First-principles data

| Crystal | Symmetry | Case | Method | Remark | Result | experimental value |
|---|---|---|---|---|---|---|
| Sn₂SrSe₃ | P3̄m1 | As_{Se} center (next to 6 Sn), 1 in every 12 substituted | LDA | doubtful: it includes the strain energy of another functional's geometry | substitution energy 1.24 eV | - |
| W5Ag2 | C2/m | (110) surface, 4.4 Å film | r²SCAN | - | surface energy 2.76 J/m2 | - |
| RhMnTe | F4̄3m | - | r²SCAN | doubtful: it includes the strain energy of another functional's geometry | formation energy -0.46 eV/atom | - |
| ordered Sr₀.₅Ca₀.₅ZnSi | P3̄m1 | neutral Siᵢ center, relative to the pure elements, supercell of 24 atoms | r²SCAN | - | formation energy 2.33 eV | - |
| La₅As₄Bi | R3̄m | neutral V_{La} center (site 1 of 3), 40 atoms/cell | LDA | - | density of states within about 0.4 eV of the Fermi level 0.470 states/eV per atom | - |
| Al₈Fe₄Ca | C2/m | - | r²SCAN | - | density of states within about 0.4 eV of the Fermi level 0.446 states/eV per atom; spin polarisation near the Fermi level -35.71 %; largest spin moment on one atom 1.993 μB | Al8Fe4Ca (I4/mmm): ordered moment = 0.714 μB (for Fe, 4 K, neutron powder diffraction) |
| tetracalcium trialuminate (Ca₄Al₆O₁₃) | I4̄3m | Ti_{Al} center, 1 in every 12 substituted | WC | doubtful: it includes the strain energy of another functional's geometry | substitution energy 1.42 eV | - |
| Ti3Ag4 | I4/mmm | neutral Ag vacancy (next to 9 Ag and 5 Ti), 35-atom cell | PBEsol | - | density of states within about 0.4 eV of the Fermi level 0.685 states/eV per atom; spin polarisation near the Fermi level 6.42 %; net spin moment of the cell 3.167 μB; largest spin moment on one atom 0.595 μB | - |
| RhTi₂C | R3̄m | - | AM05 | - | density of states within about 0.2 eV of the Fermi level 0.662 states/eV per atom; mean Fermi velocity 3.244 10⁵ m/s | - |
| wurtz-stannite copper cadmium tin sulfide | - | - | PBE0 | doubtful | theoretical widest gap near the Fermi level 1.947 eV | Cu2CdSnS4 (I-42m): band gap = 1.41 eV |
| Al₂InNi₃ | P4/mmm | - | GAM | - | density of states within about 0.2 eV of the Fermi level 0.372 states/eV per atom | - |
| Al₂Pt₂Co₃Ti₃ | C2/m | - | PET-OMat-S (machine-learned potential) | - | volume 13.9 Å³/atom | - |
| Ni₄Pd₂Co | R3m | - | PBEsol+DMFT | - | largest lasting moment of a d shell in the paramagnet 1.561 μB; largest instantaneous moment of a d shell 1.879 μB; mass enhancement of the quasiparticles 3.037 | - |
| HfPt2S6 | R-3 | - | LDA | doubtful: it includes the strain energy of another functional's geometry | formation energy -0.83 eV/atom | - |
| NiMgP | P6₃/mmc | Te_{P} center, 1 in every 8 substituted | r²SCAN | - | substitution energy 1.17 eV | - |
| B8 aluminum phosphide (112̄0) surface | - | 10.7 Å thin film | r²SCAN+D4 | - | work function 5.72 eV | - |
| CaSeO3 | P21/c | In substituting for Se, 1 in 8 | r²SCAN | - | net spin moment of the cell 1 μB; largest spin moment on one atom 0.389 μB | - |
| IrCuS₂ (110) surface | P2₁/m | 12.2 Å thin film | PBEsol | - | theoretical band gap 0.69 eV | - |
| Mo₄WNb₃ | P4/mmm | neutral V_{Mo} center (14-fold site), relative to the pure elements, supercell of 32 atoms | HSE06 | doubtful: it includes the strain energy of another functional's geometry | formation energy 4.25 eV | - |
| orthorhombic perovskite potassium niobate | - | Ir_{Nb} center, 1 in every 6 substituted | r²SCAN | - | theoretical widest gap near the Fermi level 0.867 eV; theoretical gap between filled and empty levels 0.337 eV | - |
| ordered GeS₀.₂Se₀.₆Te₀.₂ (112̄0) surface | R3m | 5.9 Å thin film | HISS | - | electron affinity 4.15 eV | - |
| β-bismuth ferrite (100) surface | Pnma | 5.5 Å thin film | r²SCAN | not the ground state | electron affinity 4.30 eV | - |
| Ca2Au2Zn | P4/mbm | - | PET-MAD-S 1.6 (machine-learned potential) | without LO-TO splitting | highest zone-center phonon 234 cm-1 | - |
| InZnZr₄C₂ | P6̄m2 | - | PET-OMat-S (machine-learned potential) | - | bulk modulus 105 GPa | - |